First-principles data

| formula | symmetry | case | functional | remark | result | measured |
|---|---|---|---|---|---|---|
| Bi4CaSrO8 | Cm | - | EV93 | - | calculated band gap 2.92 eV | - |
| Al6NbTi | Cmmm | - | HISS+SOC | - | calculated band gap 0.00 eV | - |
| Pb3SrO4 | Pm | - | r²SCAN | - | hole mass (harmonic mean over directions) 0.974 m_e | - |
| Pb2SnCGe2 | I-4m2 | - | r²SCAN | - | density of states within about 0.2 eV of the Fermi level 0.231 states/eV per atom; shear modulus (Hill average) 26.42 GPa; Young's modulus (Hill average) 68.51 GPa; elastic constant C11 88.80 GPa; elastic constant C12 38.55 GPa; elastic constant C13 42.51 GPa | - |
| BiSbSe3 | Pmn21 | - | optB88-vdW | - | hole mass (harmonic mean over directions) 0.743 m_e | - |
| SrLiP | P6_3/mmc | - | LDA | - | energy of formation -1.05 eV/atom | - |
| PtCu2Nb | P4/mmm | - | AM05 | - | density of states within about 0.2 eV of the Fermi level 1.222 states/eV per atom; mean Fermi velocity 3.047 10⁵ m/s | - |
| Ca6SSe5 | C2/m | - | GW (G0W0@HSE06) | - | calculated band gap 4.00 eV | - |
| Al2Ti5 | C2/m | under 3 GPa | PET-OMAD-S (machine-learned potential) | - | volume 15.8 Å³/atom | - |
| TiHf3CN3 | P3m1 | - | r²SCAN | - | energy of formation -1.57 eV/atom | - |
| AlLiH2 | Cmcm | - | PET-OMat-S (machine-learned potential) | doubtful: it relaxed to a cell whose proportions differ from the given one's by over 8% | volume 13.3 Å³/atom | - |
| YSc5N6 | Pmmm | - | r²SCAN | - | transverse speed of sound in a polycrystal 5.849 km/s; elastic Debye temperature 838.6 K | - |
| InAlO2 | I4mm | +1% uniaxial deformation along [110] | HSE06+BSE | - | refractive index at 589 nm with excitons 2.485 | - |
| GaInCu2S4 | I-4 | -1.5% uniaxial deformation along [110] | PET-OMAD-S (machine-learned potential) | without LO-TO splitting | top optical phonon 338 cm-1 | - |
| Zr3Mg | Pmmn | - | GGA-PBEsol | - | elastic Debye temperature 336.7 K | - |
| CdPb2I6 | P-31m | - | rev-vdW-DF2 | - | volume 42.4 Å³/atom | - |
| GaInPAs | Pmn2_1 | - | PET-OMat-S (machine-learned potential) | - | volume 25.1 Å³/atom | - |
| PdSrF6 | Fm-3m | +2% biaxial strain parallel to (001) | HSEsol | - | calculated smallest direct gap 4.582 eV; energy relative to the unstrained cell 6.381 meV/atom; mean in-plane stress, positive in tension 2.463 GPa | - |
| SrHN | I4mm | - | SCAN | doubtful | hole mass (harmonic mean over directions) 0.878 m_e | - |
| cadmium thioaluminate | R-3m | constrained to the MgAl2S4 lattice | rVV10 | - | calculated smallest direct gap 1.393 eV | unstrained CdAl2S4 (I-4): band gap = 3.82 eV (single crystal, 295 K, transmittance and reflectance) |
| strontium hexafluoroplumbate | R-3 | - | GGA-PBEsol | without LO-TO splitting | top optical phonon 541 cm-1 | - |
| TiTa2C3 | I4/mmm | - | vdW-DF2 | - | density of states within about 0.2 eV of the Fermi level 0.360 states/eV per atom | - |
| TiNbMo | Imma | - | HSE | - | calculated band gap 0.00 eV | - |
| Al3GaSbAs3 | Pmm2 | - | r2SCAN+D4 | doubtful | hole mass (harmonic mean over directions) 0.328 m_e | - |